1. rocksalt strontium selenide: r2SCAN+rVV10 E_f -2.39 eV atom⁻¹; vs experimental value: formation enthalpy -95 kcal/mol (NaCl type, 298 K)
2. CoTa2O6 (cobalt tantalate) (P4_2/mnm): PBE0 E_f -2.68 eV atom⁻¹
3. Cs2NaBiCl6 (cesium sodium bismuth chloride) (Fm-3m): rev-vdW-DF2 E_f -1.79 eV atom⁻¹
4. FeB-type lanthanum monosilicide (Pnma): HSE06+D3 E_f -0.90 eV atom⁻¹; vs experimental value: formation enthalpy -130 kJ/mol (298 K)
5. Fe2(SeO3)3 (ferric selenite) (P6_3/m): optB88-vdW E_f -1.04 eV atom⁻¹; vs experimental value: Fe2(SeO3)3 (phase not stated): formation enthalpy -1706.2 kJ/mol, or -1.2631 eV/atom (298 K)
6. zincblende boron phosphide (F-43m): revTPSS E_f -0.39 eV atom⁻¹; vs experimental value: formation enthalpy -29 kcal/mol (cubic, 295 K, from violet phosphorus)
7. FeGa3 (iron trigallide) (P4_2/mnm): revPBE E_f -0.21 eV atom⁻¹; vs experimental value: formation enthalpy -99.2 kJ/mol, or -0.257 eV/atom (powder, 298 K, direct synthesis calorimetry)
8. CsCl-type NiGa: r2SCAN+D3 E_f -0.39 eV atom⁻¹; vs experimental value: formation enthalpy -91 kJ/mol (B2)
9. Eu2O2(SO4) (europium oxysulfate) (C2/c): GGA-PBEsol E_f -2.47 eV atom⁻¹
10. SrGa2O4 (strontium gallate) (P2_1/c): PBE0 E_f -2.35 eV atom⁻¹
11. cubic Laves phase YRh2: r²SCAN E_f -0.78 eV atom⁻¹; vs experimental value: formation enthalpy -196 kJ/mol, or -0.678 eV per atom (by direct-synthesis calorimetry)
12. CoGa3 (P42/mnm): GGA-PBEsol E_f -0.30 eV atom⁻¹; vs experimental value: formation enthalpy -117.6 kJ/mol, or -0.3047 eV/atom (powder, 298 K, direct synthesis calorimetry)
13. beta-Ti3Au (Pm-3n): GGA-PBEsol E_f -0.41 eV atom⁻¹
14. scheelite-type CaMoO4 (I41/a): PET-MAD (a learned potential that was trained on r2SCAN), at its own relaxed structure and not DFT's E_f -2.75 eV atom⁻¹; vs experimental value: formation enthalpy -1541.4 kJ/mol (single crystal, 298 K)
15. delafossite CuGaO2 (R-3m): vdW-DF2 E_f -1.48 eV atom⁻¹
16. Tl4Nb2S11 (P-1): GGA-PBEsol E_f -0.56 eV atom⁻¹
17. PdTe2 (P-3m1): OFR2 E_f -0.36 eV atom⁻¹; vs experimental value: formation enthalpy -75.75 kJ/mol (298.15 K, solution calorimetry)
18. Cs2CrO4 (Pnma): GGA-PBE E_f -2.06 eV atom⁻¹; vs experimental value: formation enthalpy -341.57 kcal/mol (298 K)
19. SrCd2Sb2 (P-3m1): r2SCAN0 E_f -0.74 eV atom⁻¹
20. CaC2-type LuC2 (I4/mmm): r2SCAN+rVV10 E_f -0.34 eV atom⁻¹; vs experimental value: formation enthalpy -117 kJ/mol (298 K)
21. phenacite-type lithium tungstate: r2SCAN, corrected for spin-orbit coupling E_f -2.42 eV atom⁻¹; vs experimental value: formation enthalpy -1604 kJ/mol (trigonal)
22. Li2O (lithium oxide) (Fm-3m): rev-vdW-DF2 E_f -1.97 eV atom⁻¹; vs experimental value: formation enthalpy -142.6 kcal/mol (anti-fluorite, 298 K)
23. D022 VNi3: OFR2 E_f -0.26 eV atom⁻¹
24. HfAu3 (Pmmn): revPBE+D3 E_f -0.50 eV atom⁻¹